DFT results

formula, space group, method, remark, highest-frequency Γ mode without LO–TO splitting [cm⁻¹], measured
Mn2ScO5 (manganese scandium oxide), Pbam, r2SCAN+U, has imaginary modes; without LO-TO splitting, 742, -
Al5Gd3O12 garnet, -, r²SCAN, without LO-TO splitting, 851, -
In2UMoO8 (indium uranium molybdenum oxide), Cmmm, r2SCAN+U, has imaginary modes; without LO-TO splitting, 744, -
C5H9DyN2O8, C2221, r2SCAN+rVV10, without LO-TO splitting, 3463, -
ZrCu2TeSeS, C2/m, r²SCAN, without LO-TO splitting, 373, -
SnBr2 (tin bromide), Pnma, r2SCAN+rVV10, without LO-TO splitting, 179, -
CaNiGe2 (calcium nickel germanide), Cmcm, r²SCAN, without LO-TO splitting, 276, -
ordered CdTe0.25Se0.75, P-43m, r2SCAN+rVV10, without LO-TO splitting, 179, -
Na2Cd3P4O14, P-1, r²SCAN, without LO-TO splitting, 1189, -
LaCuZnAs2 (lanthanum copper zinc arsenide), P3m1, r²SCAN, without LO-TO splitting, 213, -
CaFe2O4 (calcium iron oxide), Pnma, r2SCAN+U, without LO-TO splitting, 646, "highest zone-centre phonon = 654 cm⁻¹ (single crystal, 300 K, polarized Raman scattering)"
CuPt-ordered Ga0.5Al0.5As, R3m, r²SCAN, without LO-TO splitting, 364, -
6H-Ru2DyBa3O9, -, r²SCAN, without LO-TO splitting, 797, -
LaSiF7, P21/m, r²SCAN, without LO-TO splitting, 748, -
Ag2PdIrF8 (silver palladium iridium fluoride), P-1, r²SCAN, without LO-TO splitting, 579, -
C4H8Li2O8, P-1, r2SCAN+rVV10, without LO-TO splitting, 3414, -